DFT results

Crystal, Symmetry, Case, Method, Remark, Result, experiment
intermetallic ScTaAl2(102) surface, P4/mmm, -, r2SCAN, -, work function 4.13 eV, -
As1 Rh1 Se1, Pca21, -, r2SCAN+rVV10, -, calculated density 8.09 g/cm³; decomposition energy ΔE_d (compound minus competing phases) -138 meV per atom; cohesive energy 4.54 eV/atom, "As1 Rh1 Se1 (pyrite type, Pa-3): density 8.16 g/cm³ (298 K, X-ray density)"
Ge2 O6 Sn1, P42/mnm, -, r2SCAN+U, -, compression modulus 234 GPa, -
Cd6 Cl1 H1 S7 Zn1, Cm, -, r2SCAN+rVV10, -, net magnetic moment μ 0.00 μB/atom, -
thulium nickel phosphide TmNi2P2, I4/mmm, -, r2SCAN, -, enthalpy of formation -1.09 eV/atom, -
calcium magnesium tin telluride Ca2MgSnTe4, R-3m, interstitial H atom, "r2SCAN+rVV10, against HSE06's band edges", -, donor energy level below the bottom of the conduction band 1.40 eV; acceptor ionization energy 0.41 eV; deepest defect level measured from the nearest band edge 0.41 eV; H⁺ interstitial formation energy at the valence band edge 1.61 eV, -
hafnium arsenide HfAs2, Pnnm, -, r2SCAN, -, net magnetic moment μ 0.00 μB/atom, -
K2Sc12Ge3PS11, C2, -, r2SCAN, -, compression modulus 61 GPa, -
O1 P1 Y1 Zn1, R-3m, -, r2SCAN, -, calculated density 5.09 g/cm³; decomposition energy ΔE_d (compound minus competing phases) -39 meV per atom; cohesive energy 5.04 eV/atom, -
Al8 Ga7 In1 Mg7 Mn1 O32, P1, -, r2SCAN, -, compression modulus 202 GPa, -
Cd1 K1 Mg1 S3 Se1 Y1, R3m, -, r2SCAN+rVV10, -, calculated density 3.58 g/cm³; decomposition energy ΔE_d (compound minus competing phases) 33 meV per atom; cohesive energy 4.22 eV/atom, -
TiIrBe2, Fm-3m, -, r2SCAN, -, calculated density 9.47 g/cm³; cohesive energy 5.45 eV/atom; DOS at the Fermi level 0.304 per eV per atom, -
indium gallium aluminum antimonide InGaAl2Sb4, I-42m, interstitial H atom, "the study of a defect (r2SCAN, against HSE06's band edges)", -, "formation energy of the defect with the Fermi level at mid-gap, under growth conditions that favour it 1.84 eV", -
Si3 Te1 Zr2, Cmcm, -, r2SCAN+rVV10, -, enthalpy of formation -0.80 eV/atom, -
Mn4GaAlC2, P-6m2, (10-10) surface, r2SCAN, -, specific surface energy 1.58 J/m², -
Ir3 O8, P21/c, -, r2SCAN, the magnetic order is undecided, net magnetic moment μ 0.01 μB/atom, -
Cu3 Ir8 Li4 Sb4 Sc3 Sn6 Zr7(100) surface, Pm, -, r2SCAN, may be polar, specific surface energy 1.75 J/m², -
Li15 Mn1 N1 O7, Pm, -, PBE0, -, net magnetic moment μ 0.00 μB/atom, -
hexagonal C40 TiSi2, -, -, r2SCAN, -, atomic volume 14.0 Å³ per atom, TiSi2 (Fddd): volume 14.14 Å³/atom (diffraction)
S2 Se1, C2, -, r2SCAN+rVV10, -, atomic volume 25.4 Å³ per atom, -
FeAl2O4, Pm, -, r2SCAN+U, -, calculated density 4.26 g/cm³; decomposition energy ΔE_d (compound minus competing phases) 25 meV per atom, "FeAl2O4 (spinel, Fd-3m): density 4.28 g/cm³ (298 K, X-ray)"
beta-Sn, I41/amd, -, r2SCAN+rVV10, -, degree of elongation of the equilibrium particle shape 1; Wulff shape flatness 1.09; average surface energy γ_avg of the Wulff particle 0.67 J/m²; E_f of a 5 nm nanoparticle 0.211 eV/atom; sphericity of the Wulff shape 0.98, mean surface energy 0.68 J/m² (polycrystal)
hafnium aluminum bismuth nitride Hf8Al2Bi2N5, P-3m1, -, r2SCAN, -, calculated density 11.76 g/cm³; decomposition energy ΔE_d (compound minus competing phases) 66 meV per atom; cohesive energy 6.31 eV/atom; DOS at the Fermi level 0.38 per eV per atom, -
sodium tantalum nitride NaTa2N3, R3m, -, r2SCAN, -, calculated density 10.26 g/cm³; cohesive energy 6.29 eV/atom; DOS at the Fermi level 0.042 per eV per atom, -
gallium oxide GaO, C2/m, -, "a learned potential, on a structure that the potential relaxed and DFT didn't", -, "equilibrium volume V_0 from ML force field relaxation only (no DFT relaxation) 13.62 Å³ per atom; MLFF formation energy E_form of the MLFF-optimised structure without DFT re-optimisation -1.686 eV/atom; ML-potential decomposition energy (negative if stable, structure relaxed by the potential and not by DFT) 221 meV per atom", -
rubidium niobium oxide RbNb2O4, Amm2, (011) surface plane, r2SCAN, -, specific surface energy 0.89 J/m², -
Li1 Na1 Ru1 Si1 Sr1, P4/nmm, -, r2SCAN, -, net magnetic moment μ 0.00 μB/atom, -
Rh2SnTe, P21, (100) surface, RPBE, -, RPBE adsorption energy of H -0.02 eV, -
MgSn4Se5, C2/m, -, r2SCAN+rVV10, -, enthalpy of formation -0.61 eV/atom, -
Ag7 As8 Cu1 O32 Sr8, Cmm2, -, r2SCANh, -, atomic volume 15.0 Å³ per atom, -
O5 S1 Si1, C2/c, -, r2SCAN, -, theoretical E_g 6.23 eV, -
intermetallic Y4Pt9Al24, P-1, -, r2SCAN, -, theoretical E_g 0.00 eV, -